| Crystal | Symmetry | System | experiment | Theory | Volume [Å^3/atom] |
|---|---|---|---|---|---|
| Cs2PdF3I | Amm2 | - | - | HSE | 28 |
| Al4Ni3Ag | P-4m2 | -0.8% axial strain in the [001] direction | - | r²SCAN | 13 |
| Cs2KSnOF5 | I4mm | - | - | SevenNet-l3i5+D3(BJ) (machine-learned potential) | 20 |
| InTe-II | - | -1.2% axial strain in the [111] direction | unstrained InTe (Fm-3m): volume = 29.22 Å³/atom (diffraction) | PET-OMAD-S (machine-learned potential) | 29 |
| Pt3Ni5 | R3m | ferromagnetic order | - | r²SCAN | 13 |
| TaRh | P4/mmm | - | - | PET-OMat-S (machine-learned potential) | 16 |
| ZrV2N | Cmmm | - | - | GGA-PBEsol | 13 |
| ScPt2Cd | P4/mmm | - | - | MACE-MPA-0 (machine-learned potential) | 18 |
| PbRu2S6 | P-31m | - | - | r²SCAN | 19 |
| W2AlC | P63/mmc | - | - | GGA-PBEsol | 13 |
| PbGe3SSe3 | Cm | - | - | GGA-PBEsol | 23 |
| CdHg2S2Se | R3m | ε_biax = -1.5% in the (0001) plane | - | r²SCAN | 27 |